β-CSi(110) surface, H-capped slab of thickness 7.7 Å / r²SCAN / centre-to-centre vertical distance between the film's highest and lowest atoms other than hydrogen: 6.127 Å / closest contact distance among atoms other than hydrogen: 1.864 Å
NbSe2, neutral Nb-on-Se antisite in a sheet, 36-atom cell, Se-rich / GGA-PBEsol / defect formation energy: 5.5 eV
GaInS2 in P63mc, sheet, number of layers: 4 / r2SCAN+D3(BJ) / ⟨dNN⟩: 2.429 Å / thickness between the outermost atoms: 28.94 Å / mean spacing of neighbouring layers: 8.017 Å
Cl6CsRbSn in F-43m / GGA-PBE / theoretical energy band gap: 2.6 eV
RhCo3Si4 in R3, Ir substituting for Rh, under +1.6% of biaxial strain in the (0001) plane ({111} on the underlying cubic axes), 1 in 4 / LAK (remark: doubtful: it includes the strain energy of another functional's geometry) / energy of substitution: 0.1 eV
tetragonal gamma-AlLiO2, Ga at the Al position (GaAl), sublattice concentration 1/8 / GGA-PBEsol / lattice parameter along the a axis: 5.188 Å / lattice parameter c: 6.272 Å / avg. dopant–NN distance (4 neighbors): 1.843 Å / change in average atomic volume: 0.881 %
WC-type CTa(11-20) surface in P-6m2, 6.0 Å thin film / GGA-PBEsol / density of states N(E) averaged over approximately EF ± 0.2 eV: 0.497 states/eV per atom
F2Li3MnO2 in Cmmm, Ni at the Mn position (NiMn), sublattice concentration 1/4 / GGA-PBEsol / lattice parameter along the a axis: 5.675 Å / unit-cell edge length b: 8.671 Å / lattice parameter c: 2.775 Å / avg. dopant–NN distance (4 neighbors): 1.880 Å / change in average atomic volume: -1.268 %
As2CaMg2 in P-3m1, neutral As vacancy (VAs), supercell of 30 atoms / r²SCAN / mean radial displacement of the defect's first coordination shell (positive outward): -0.020 Å / largest atomic shift in the host crystal: 0.158 Å
ZnZr2, (100) film, ~8 Å thick / GGA-PBE / lattice parameter along the a axis: 3.288 Å / unit-cell edge length b: 11.40 Å / ⟨dNN⟩: 2.922 Å / thickness between the outermost atoms: 6.913 Å
BiSbSeTe2 in C2/m, sheet, number of layers: 2 / DFT-LDA / E_vac − E_CBM: 4.8 eV
NbP in I41md, (110) surface, 5.9 Å film / RPBE / E_vac − EF: 3.5 eV
Nb2Te3S, sheet / DFT-LDA / E_vac − EF: 5.4 eV
C2MoSi(10-10) surface in P63mc, 10.7 Å thin film / GGA-PBEsol / ⟨dNN⟩: 1.895 Å / geometric slab thickness excluding atomic radii: 9.653 Å / smallest interatomic separation: 1.802 Å
CuO(101) surface in P42/mmc, 7.6 Å thin film / PBE+D3(BJ) / density of states N(E) averaged over approximately EF ± 0.2 eV: 0.679 states/eV per atom
AlAs2In2Sb(11-20) surface in P3m1, 6.6 Å thin film / PBE+D3(BJ) / E_vac − E_CBM: 4.5 eV
BAlSb2 in P-4m2, Zn-on-B substitution, Zn doping level: 25% / PBEsol+D3(BJ) / theoretical HOMO-LUMO gap: 0.000 eV
Mo2STe3 in Pmc21, sheet, number of layers: 2 / HSE06@PBE / theoretical energy band gap: 1.1 eV
InS in R3m / vdW-DF-cx / theoretical direct gap Eg,dir: 0.646 eV; vs lab value: InS (Pnnm): smallest direct gap = 2.44 eV (single crystal, 300 K, optical measurements)
NiS in Fm-3m / PET-OMat-S (machine-learned potential) / mean atomic volume: 13 Å3/atom; vs lab value: NiS (R3m): volume = 13.96 Å³/atom (diffraction)
Cs2SnBr2I4 in I4/mmm / GGA-PBEsol / mean atomic volume: 41 Å3/atom
Mn3Sn(0001) surface in P63/mmc, 6.5 Å thin film / GGA-PBE / E_vac − EF: 4.3 eV
α-Co in P63/mmc / GGA-PBEsol / lattice parameter along the a axis: 2.454 Å / lattice parameter c: 3.961 Å; vs lab value: a = 2.51 Å (hcp, 298 K)
NiTh in Pnma / PET-OMat-S (machine-learned potential) / incompressibility: 85 GPa